Compound & Symmetry & Case & Method & Remark & Result & lab value \\
\hline
tetragonal Au1 K1 O1 & I4/mmm & - & DFT-PBE & - & volumetric mass density 6.11 g cm⁻³; E_coh per atom 3.22 eV per atom & - \\
Cs2LiFeF6 & Fm-3m & - & r2SCAN+U & - & formation enthalpy -2.93 eV per atom & - \\
monoclinic F6 Fe2 Li1 & C2/m & - & r2SCAN+U & - & formation enthalpy -2.71 eV per atom & - \\
vacancy-ordered double perovskite cesium hexachlorotitanate & - & - & r2SCAN+U+rVV10 & - & cell volume per atom 29.1 Å^3/atom & volume 29.64 Å³/atom (diffraction) \\
tetragonal Co1 O2 Rb1 & I-42d & - & r2SCAN+U+rVV10 fit to orders & - & magnon bandwidth from energy mapping 147 meV; θCW (fit to energies of magnetic configurations) -1452 K; spin-wave velocity vsw from exchange constants fitted to different magnetic orders 46.1 km s⁻¹ & - \\
tetragonal As4 Co4 Cs1 Na1 & P4/mmm & - & DFT (r2SCAN) & - & modulus of rigidity 30 GPa; elastic modulus (E) 75 GPa & - \\
monoclinic Be1 F6 Nb1 & C2/m & - & r2SCAN+rVV10 & the magnetic order is undecided & magnetic moment 0.00 μ_B/atom & - \\
Nb2Ni6Be9Ga2 & R-3m & - & DFT (r2SCAN) & - & volumetric mass density 6.42 g cm⁻³; energy relative to competing phases 146 meV atom⁻¹; E_coh per atom 4.51 eV per atom; electronic density of states at the Fermi level N(EF) 0.54 per eV per atom & - \\
tetragonal magnesium thioaluminate & I-4 & - & DFT-PBE & - & formation enthalpy -1.20 eV per atom & - \\
RbBF4 & P4/n & gap: HSE06 & the Bethe-Salpeter equation (on r2SCAN's bands) & - & BSE binding energy of the lowest singlet exciton 1.893 eV; energy of the first bright exciton relative to the lowest singlet exciton 529 meV; first bright exciton's total oscillator strength 2.99 per nm³; oscillator strength of the first bright exciton along its strongest polarization direction 9.0 per nm³; exciton singlet–triplet splitting 185.5 meV & - \\
hexagonal Li1 Mg1 P1 Pt1 & P63mc & - & DFT-PBE & - & magnetic moment 0.00 μ_B/atom & - \\
trigonal C2 La1 Th2 & P-3m1 & - & r2SCAN+rVV10 & - & cell volume per atom 23.4 Å^3/atom & - \\
cubic Au1 Li1 Lu1 Mg1 & F-43m & - & DFT (r2SCAN) & - & volumetric mass density 8.61 g cm⁻³; energy relative to competing phases 31 meV atom⁻¹; E_coh per atom 3.26 eV per atom; electronic density of states at the Fermi level N(EF) 0.82 per eV per atom & - \\
α-TiNI & Pmmn & - & r2SCAN+rVV10 & - & cell volume per atom 20.8 Å^3/atom & volume 20.68 Å³/atom (diffraction) \\
K2MgSiS4 & I-4 & - & hybrid DFT (HSE06) & - & computed smallest direct gap 4.85 eV & - \\
orthorhombic tantalum disilicide & Cmcm & - & r2SCAN+rVV10 & - & cell volume per atom 14.8 Å^3/atom & TaSi2 (P6422): volume 14.47 Å³/atom (diffraction) \\
orthorhombic B1 Pt2 & Imm2 & spin polarization neglected & DFT (r2SCAN) & - & formation enthalpy -0.25 eV per atom & - \\
KCu3S2 & C2/m & - & DD-r2SCANH with spin-orbit coupling & - & computed Eg 1.69 eV & band gap 1.46 eV (powder, UV-vis absorption) \\
orthorhombic iron(III) selenide & Pmmn & - & DFT (r2SCAN) & - & formation enthalpy -0.34 eV per atom & - \\
LaNi6Si2 & Cmcm & - & DFT (r2SCAN) & - & volumetric mass density 7.23 g cm⁻³; E_coh per atom 5.00 eV per atom; electronic density of states at the Fermi level N(EF) 0.727 per eV per atom & - \\
trigonal Cs2 H17 & P3 & - & DFT (r2SCAN) & - & cell volume per atom 15.0 Å^3/atom & - \\
Li3MgOsO5 & C2/c & - & DFT (r2SCAN) & - & volumetric mass density 5.88 g cm⁻³; energy relative to competing phases -3 meV atom⁻¹; E_coh per atom 4.91 eV per atom & - \\
monoclinic Cr2 Eu1 O4 & P2/c & - & r2SCAN+U & - & magnetic moment 1.00 μ_B/atom & - \\
monoclinic C9 K1 & C2/m & - & r2SCAN+rVV10 & - & formation enthalpy -0.03 eV per atom & - \\
hexagonal As1 S3 & P6 & - & vdW-DF-cx & - & volumetric mass density 2.49 g cm⁻³; energy relative to competing phases 145 meV atom⁻¹ & - \\
hexagonal K2 O3 Th1 & P63/mcm & - & DFT (r2SCAN) & - & magnetic moment 0.00 μ_B/atom & - \\
PtSiSb & P213 & - & DFT (r2SCAN) & - & modulus of rigidity 13 GPa; elastic modulus (E) 37 GPa & - \\
MnGeTe3 & P-31m & - & DFT (r2SCAN) & - & cell volume per atom 30.2 Å^3/atom & - \\
ilmenite-type sodium manganese trichloride & - & - & DFT-PBE & - & cell volume per atom 24.0 Å^3/atom & volume 23.36 Å³/atom (diffraction) \\
Sr5Co2Fe2O11 & Aea2 & - & r2SCAN+U & - & computed smallest direct gap 1.59 eV & - \\
BaCrO3 & P63/mmc & - & DFT (r2SCAN) & - & formation enthalpy -2.62 eV per atom & - \\
tetragonal Hf3 Ir2 Pt7 & P4/mmm & - & DFT (r2SCAN) & - & formation enthalpy -1.08 eV per atom & - \\